Simulation summary

HSE06@PBE predicts that SrMgSe2 (space group R-3m) (+1.5% biaxial strain in the (0001) plane) has a calculated band gap of 3.10 eV. WC gives ordered W0.75Mo0.25Si2 (space group P2/m) a calculated band gap of 0.00 eV. PBE0 predicts that SnSO5 (space group Pnma) (on the lattice of TiSO5) has a calculated band gap of 3.31 eV. AM05 gives RhLaGe3 (space group I4mm) (-2.4% biaxial strain in the (110) plane) a calculated band gap of 0.00 eV. In the lab, unstrained RhLaGe3 (I4mm) shows a band gap of 0 eV (a metal, no gap). r2SCAN predicts that ordered HfSn0.5Ge0.5O4 (space group Immm) (-0.5% biaxial strain in the (100) plane) has a calculated band gap of 2.72 eV. HSE06@PBE gives defect chalcopyrite Ga2ZnSe4 (-2% biaxial strain in the (001) plane) a calculated band gap of 2.40 eV. In experiments on unstrained Ga2ZnSe4 (defect chalcopyrite, I-4), the band gap is 2.2 eV (298 K, approximate). HSE06@PBE predicts that GeSi2O6 (space group C222) (-0.8% biaxial strain in the (001) plane) has a calculated band gap of 6.60 eV. GW (G0W0@LDA) gives SrTiO3 (space group P4mm) a calculated band gap of 3.44 eV. As measured, SrTiO3 (perovskite, Pm-3m) has a band gap of 3.25 eV (indirect). LAK gives ordered Ge0.4Si0.6 (space group C2/m) a calculated band gap of 0.96 eV. GW (G0W0@PBEsol) predicts that GeTiO4 (space group Cmmm) has a calculated band gap of 2.81 eV. HSE06@PBE predicts that a nanosheet of SnSSe (+1% biaxial strain in its plane) has a calculated band gap of 1.72 eV. HSEsol gives YNaCs2Cl6 (space group I4/mmm) a calculated band gap of 6.45 eV. WC gives SrFCl (space group F-43m) a calculated band gap of 6.08 eV. rev-vdW-DF2 predicts that Zr2S3Te (space group P3m1) (on the lattice of Mo2S3Te) has a calculated band gap of 0.00 eV. PBEsol gives Ti5Te4 (space group I4/m) (at 2 GPa) a calculated band gap of 0.00 eV. r2SCAN predicts that InZr2C MAX phase (space group P6_3/mmc) (+1.5% biaxial strain in the (0001) plane) has a calculated band gap of 0.00 eV. PBE predicts that a nanosheet of SnTaS2Se2 (+1.6% biaxial strain in its plane) has a calculated band gap of 0.00 eV. TPSS gives VW3Ge4Si4 (space group Imm2) (at 7.5 GPa) a calculated band gap of 0.00 eV. vdW-DF predicts that Hf3Zr4N7 (space group C2/m) has a calculated band gap of 0.00 eV. rev-vdW-DF2 predicts that Sn2In2AuSb (space group R3m) has a calculated band gap of 0.00 eV. PBEsol predicts that AlYN2 (space group P3m1) has a calculated band gap of 1.76 eV. HSE06@PBE gives CdSnO3 (space group C2/m) (+1% biaxial strain in the (010) plane) a calculated band gap of 1.96 eV. In the lab, unstrained CdSnO3 (perovskite) shows a band gap of 3.0 eV. HSE06@PBE predicts that cubic LaAlO3 (space group Pm-3m) (-2.4% biaxial strain in the (111) plane) has a calculated band gap of 5.17 eV. In the lab, unstrained LaAlO3 (perovskite) shows a band gap of 5.6 eV (d-state bandgap). GW (G0W0@PBE) gives Sr2OTe (space group R-3m) a calculated band gap of 2.07 eV. r2SCAN gives AlGa2AsSb2 (space group P3m1) (+1% biaxial strain in the (0001) plane) a calculated band gap of 0.00 eV. PBEsol predicts that ZnSiN2 (space group P3m1) (at 10 GPa) has a calculated band gap of 0.86 eV. PBE gives ordered Hf0.25Ti0.75Si0.75Ge0.25 (space group Pm) (+3.6% biaxial strain in the (010) plane) a calculated band gap of 0.00 eV. HSE06@PBE predicts that ordered Hf0.5Zr0.5SiO4 (space group I-4m2) has a calculated band gap of 6.82 eV. r2SCAN+rVV10 predicts that Pb4C3Ge (space group Amm2) has a calculated band gap of 0.00 eV. PBE+D3 predicts that SnHgCu2S4 (space group I-4) has a calculated band gap of 0.00 eV. Measurements on SnHgCu2S4 (I-42m) find a band gap of 0.83 eV (powder, UV/Vis/NIR diffuse reflectance). HSE06 predicts that TiBi2ZnO6 (space group P4mm) has a calculated band gap of 2.71 eV. PBEsol gives WZrNbN3 (space group I4mm) a calculated band gap of 0.00 eV.